With r2SCAN, we obtain for Ba₂Cu₂STeSe (Cm, #8) a cell volume per atom of 26.1 Å3/atom.
Calculations on PtZn₂ (P3̄m1, #164) with PET-OMat-S (machine-learned potential) yield a cell volume per atom of 15.2 Å3/atom.
With PBEsol, we obtain for RhAl (Cmme) a cell volume per atom of 13.7 Å3/atom.
Calculations on Al₅PAsSb₃ (R3m, #160) with PBEsol yield a cell volume per atom of 26.0 Å3/atom.
With SG4, we obtain for TaNb₂Mn₃Co₃Ga₃ (Imm2, #44) a cell volume per atom of 12.7 Å3/atom.
With r2SCAN, we obtain for K₅AgO₂Po (P4/mmm, #123) a cell volume per atom of 30.5 Å3/atom.
With r2SCAN, we obtain for ordered Hg₀.₂Cd₀.₈Se (R3m, #160) a cell volume per atom of 29.0 Å3/atom.
Calculations on Sn₄SSeTe₂ (Pmm2, #25) with r2SCAN yield a cell volume per atom of 29.6 Å3/atom.
When CuCNS (Pbca) is measured, the volume is 16.53 Å³/atom (diffraction). With PET-OMAD-S (machine-learned potential), we obtain for 3R beta-CuCNS a cell volume per atom of 16.6 Å3/atom.
With GFN1-xTB (tight binding), we obtain for ordered Ge₀.₅Si₀.₅C (P4̄m2, #115) (-1.2% equibiaxial strain in (001)) a cell volume per atom of 11.6 Å3/atom.
As measured, GaSe (P63/mmc) at ambient pressure has a volume of 24.13 Å³/atom (diffraction). With PBEsol+D3(BJ), we obtain for 2H β-GaSe (0.5 GPa) a cell volume per atom of 22.9 Å3/atom.
With PET-OMAD-S (machine-learned potential), we obtain for Mg₂PbS₃ (P3̄m1, #164) (+2% equibiaxial strain in (0001)) a cell volume per atom of 20.6 Å3/atom.